Calculated properties

compound  space group  system  functional  remark  result  lab value
BaSr2GaO4F  I4/mcm  electrons  r2SCAN with spin–orbit coupling  -  thermopower at 900 K for a doping level of 1e+18 cm⁻³ -524 μV/K; thermopower at 900 K for a doping level of 1e+19 cm⁻³ -327 μV/K; thermopower at 900 K for a doping level of 1e+20 cm⁻³ -148 μV/K  -
Ba3Te2Se  P-3m1  holes  HSE06 with spin–orbit coupling  -  thermopower at 600 K for a doping level of 1e+18 cm⁻³ 561 μV/K; thermopower at 600 K for a doping level of 1e+19 cm⁻³ 366 μV/K; thermopower at 600 K for a doping level of 1e+20 cm⁻³ 190 μV/K; thermopower at 600 K for a doping level of 1e+21 cm⁻³ 76 μV/K  -
Ba<sub>2</sub>SnSe<sub>2</sub>S<sub>2</sub>  P2<sub>1</sub>/m, no. 11  -  r2SCAN and r2SCAN+rVV10  -  ω<sub>LO</sub>,max 377 1/cm  -
CaB2N2H10  C2  -  r2SCAN and r2SCAN+rVV10  -  largest linear electro-optic coefficient 1.15 pm/V; maximum n³r 5.44 pm/V; maximum n³r/ε with ε along the applied field 0.94 pm/V  -
Ba<sub>2</sub>SrWO<sub>6</sub>  C2/m, no. 12  -  r²SCAN  -  ΔE<sub>f</sub> -3.0 eV/atom  -
Ca<sub>2</sub>PI  R-3m, no. 166  -  r2SCAN+rVV10  -  atomic volume 29 Å^3/atom  volume 29.75 Å³/atom (diffraction)
Ag<sub>2</sub>CdGeTeSe<sub>3</sub>  Cm, no. 8  -  r2SCAN+rVV10  without LO-TO splitting  highest optical phonon frequency at Γ 267 1/cm  -
YAlSe<sub>3</sub>  Cmc2<sub>1</sub>, no. 36  at 600 K  r2SCAN+rVV10  -  a-axis lattice thermal conductivity of a single 100 nm grain 2.5 W/m-K; lattice thermal conductivity κ<sub>L</sub> of an individual 100 nm crystallite along the b axis 0.28 W/m-K; lattice contribution to the thermal conductivity along c within one grain of size 100 nm 1.4 W/m-K  -
half-Heusler ScPdSb  F-43m  -  r²SCAN  -  mean Sc on-site force constant 117 N/m; mean Pd on-site force constant 122 N/m; mean Sb on-site force constant 147 N/m  -
L12 VIr<sub>3</sub>  -  at 600 K  r²SCAN  -  phonon frequency below which 50% of the heat is carried 118 1/cm; phonon frequency below which 90% of the heat is carried 199 1/cm  -
CaAl<sub>2</sub>Se<sub>4</sub>  Cccm, no. 66  -  r2SCAN+rVV10  -  dν/dP of the highest-wavenumber mode 5.2 cm-1/GPa; mode Grüneisen parameter of the highest-frequency phonon 0.46; minimum mode Grüneisen parameter for frequencies at or above 50 cm-1 0.1; modulus of volume elasticity 39 GPa  -
NaNbO3  R3c  holes  HSE06 with spin–orbit coupling  -  thermopower at 900 K for a doping level of 1e+18 cm⁻³ 891 μV/K; thermopower at 900 K for a doping level of 1e+19 cm⁻³ 693 μV/K; thermopower at 900 K for a doping level of 1e+20 cm⁻³ 494 μV/K; thermopower at 900 K for a doping level of 1e+21 cm⁻³ 294 μV/K  -
1T-Nb<sub>2</sub>CS<sub>2</sub>  P-3m1, no. 164  -  r²SCAN  -  SC transition temperature (mu star = 0.10) 11 K; SC transition temperature (mu star = 0.16) 6.7 K  -
CaSnTeO<sub>6</sub>  P-31c, no. 163  -  r²SCAN  -  static dielectric constant ε<sub>0</sub> 9  -
cubic Na<sub>3</sub>PSe<sub>4</sub>  -  -  r2SCAN with spin–orbit coupling  -  S<sub>undoped</sub>(900 K) with DOS scattering -740 μV/K  -
Sr<sub>2</sub>TaO<sub>3</sub>N  Cmcm, no. 63  -  r²SCAN  has imaginary modes  minimum phonon frequency (negative if imaginary) -62 1/cm; maximum phonon frequency 1022 1/cm; highest long-wavelength LO phonon frequency ω<sub>LO</sub> 1022 1/cm  -
GdLu<sub>7</sub>O<sub>12</sub>  I2<sub>1</sub>2<sub>1</sub>2<sub>1</sub>, no. 24  -  r²SCAN  -  √⟨u²⟩ per Cartesian component for Gd at 298 K 0.061 Å; √⟨u²⟩ per Cartesian component for Lu at 298 K 0.061 Å; √⟨u²⟩ per Cartesian component for O at 298 K 0.072 Å  -
BiP<sub>4</sub>O<sub>12</sub>  C2/c, no. 15  -  r²SCAN  -  O a-axis RMS displacement at 298 K 0.105 Å; rms vibrational amplitude of O in the b direction at 298 K 0.103 Å; rms displacement of O along c at 298 K 0.114 Å  -
BaSrHf2O6  I-42m  -  r²SCAN  -  atomic volume 14 Å^3/atom  -
Gd<sub>5</sub>Y<sub>3</sub>O<sub>12</sub>  I2<sub>1</sub>2<sub>1</sub>2<sub>1</sub>, no. 24  at 300 K  r²SCAN  -  lattice contribution to the thermal conductivity parallel to a 9.9 W/m-K; κ<sub>lat</sub> (b axis) 9.9 W/m-K; κ<sub>L</sub> along c 9.5 W/m-K  -
Li<sub>2</sub>PdO<sub>2</sub>  Immm, no. 71  -  HSE  -  high-frequency dielectric constant ε<sub>∞</sub> 4.31; RI 2.08; Δn 0.401; reflectivity below the band gap 0.122; electronic polarisability 6.45 Å³ per formula unit  -
Na<sub>2</sub>CdGe<sub>2</sub>S<sub>6</sub>  Cc, no. 9  -  r²SCAN  signs depend on the cell's orientation  Pockels coefficient r<sub>13</sub> -0.67 pm/V; Pockels coefficient r<sub>31</sub> -0.38 pm/V; Pockels coefficient r<sub>23</sub> 0.22 pm/V; Pockels coefficient r<sub>42</sub> 0.22 pm/V  -
CaCuAs  P63/mmc  -  r²SCAN  -  high-frequency dielectric constant ε<sub>∞</sub> 12.6; ε<sub>0</sub> − ε<sub>∞</sub> 8.13; RI 3.55; Δn 0.492; reflectivity below the band gap 0.315; electronic polarisability 11.3 Å³ per formula unit  -
Zn5SeS4  P3m1  at 300 K  r²SCAN  -  phonon frequency below which 50% of the heat is carried 48 1/cm; phonon frequency below which 90% of the heat is carried 95 1/cm  -
Ba3LaS4  P2/c  at 600 K  r2SCAN+rVV10  metallic, and in good metals electrons carry most of the heat; the lattice part leaves out scattering by electrons, so may be too high  a-axis lattice thermal conductivity of a single 100 nm grain 2.4 W/m-K; lattice thermal conductivity κ<sub>L</sub> of an individual 100 nm crystallite along the b axis 2.3 W/m-K; lattice contribution to the thermal conductivity along c within one grain of size 100 nm 2.6 W/m-K  -
BaAu<sub>2</sub>GeSeS<sub>3</sub>  P1, no. 1  n-type conduction  HSE06 with spin–orbit coupling  -  (S²σ/τ)_max at room temperature 4.3 ×10¹⁰ W/(m K² s); (S²σ/τ)_max at T = 600 K 13 ×10¹⁰ W/(m K² s); (S²σ/τ)_max at T = 900 K 24 ×10¹⁰ W/(m K² s)  -
AlVMoO<sub>6</sub>  P4<sub>2</sub>nm, no. 102  -  r2SCAN+U  -  rms displacement of O along c at 298 K 0.064 Å; √⟨u_⊥c²⟩ of O at 298 K 0.068 Å  -
Nb<sub>12</sub>MoO<sub>33</sub>  P1, no. 1  -  r²SCAN  signs depend on the cell's orientation  Pockels coefficient r<sub>31</sub> -0.59 pm/V; Pockels coefficient r<sub>41</sub> -0.54 pm/V; Pockels coefficient r<sub>62</sub> -0.37 pm/V; Pockels coefficient r<sub>53</sub> 0.36 pm/V; Pockels coefficient r<sub>21</sub> 0.34 pm/V; Pockels coefficient r<sub>11</sub> -0.23 pm/V  -
K2NiF4-type Ca<sub>2</sub>SiO<sub>4</sub>  I4/mmm, no. 139  -  r²SCAN  -  vibrational free energy F<sub>vib</sub> at T = 50 K 75 meV per atom; vibrational free energy F<sub>vib</sub> at T = 100 K 74 meV per atom; vibrational free energy F<sub>vib</sub> at T = 200 K 69 meV per atom; vibrational free energy F<sub>vib</sub> at T = 298 K 56 meV per atom; vibrational free energy F<sub>vib</sub> at T = 600 K -17 meV per atom; vibrational free energy F<sub>vib</sub> at T = 1000 K -168 meV per atom  -
Cs2HgSe2  Pbam  -  r2SCAN+rVV10  -  vibrational free energy F<sub>vib</sub> at T = 50 K 12 meV per atom; vibrational free energy F<sub>vib</sub> at T = 100 K 0.0 meV per atom; vibrational free energy F<sub>vib</sub> at T = 200 K -38 meV per atom; vibrational free energy F<sub>vib</sub> at T = 298 K -89 meV per atom; vibrational free energy F<sub>vib</sub> at T = 600 K -289 meV per atom; vibrational free energy F<sub>vib</sub> at T = 1000 K -614 meV per atom  -
BaNbO<sub>2</sub>N  P4mm, no. 99  -  r²SCAN  -  ordinary index of refraction n<sub>o</sub> (E ⊥ c) 2.302; refractive index for polarisation parallel to the c-axis 2.341  -
GeP2S6  R3  electrons  HSE06 with spin–orbit coupling  -  thermopower at room temperature for a doping level of 1e+18 cm⁻³ -392 μV/K; thermopower at room temperature for a doping level of 1e+19 cm⁻³ -210 μV/K; thermopower at room temperature for a doping level of 1e+20 cm⁻³ -128 μV/K; thermopower at room temperature for a doping level of 1e+21 cm⁻³ -75 μV/K  -